When triclinic Al<sub>7</sub>Sb<sub>2</sub>Te<sub>8</sub> [P1, no. 1] is calculated with HSE, the calculated minimum direct energy gap is 2.05 eV and the calculated energy gap including spin-orbit interaction is 1.77 eV.
When the (100) facet of orthorhombic Al<sub>8</sub>As<sub>6</sub>S<sub>3</sub> [Cmc2<sub>1</sub>, no. 36] is calculated with r²SCAN+rVV10, the specific surface energy is 0.8 J m-2.
We ran r²SCAN+rVV10 on triclinic Al<sub>3</sub>CaO<sub>16</sub>RbSi<sub>5</sub> [P-1, no. 2] and found that its G is 35 GPa and its E is 90 GPa.
We ran r²SCAN+rVV10 on the (210) surface of C3F4 [Pbcn] and found that its specific surface energy is 0.2 J m-2.
When the (0001) facet of trigonal Al<sub>4</sub>O<sub>9</sub>V<sub>2</sub> [P-3c1, no. 165] is calculated with r²SCAN, the specific surface energy is 1.6 J m-2.
When LiBaLaMoO6 [R3] is calculated with r²SCAN, the formation enthalpy is -2.9 eV per atom.
When a neutral Mn vacancy in La3MnSi5 [Fdd2] is calculated with r²SCAN, the net magnetic moment of the vacancy supercell relative to the pristine supercell is -3.99 μ_B.
When Ba3Mo2O9 [R-3c] is calculated with r²SCAN, the depth of the in-gap state of the self-trapped hole is 2.12 eV and the stabilisation energy of the self-trapped hole relative to the delocalised hole is 0.80 eV.
We ran r²SCAN+U on SrCdFeGaO5 [P212121] and found that its maximum local magnetic moment is 3.91 μ_B, its magnetisation μ<sub>0M</sub> is 0.00 T and its energy advantage of parallel spin alignment over the best alternative arrangement is -188 meV per magnetic atom.
We ran r²SCAN on B8 AlAs and found that its calculated E<sub>gap</sub> is 0.0 eV. Measurements on AlAs (F-43m) find a band gap of 2.16 eV.
We ran r²SCAN on the (10-10) surface of Zr3Mo2Si3C [P63/mcm] and found that its specific surface energy is 2.0 J m-2.
We ran r²SCAN on GaAlF6 [R-3] and found that its bulk modulus B<sub>0</sub> is 44 GPa.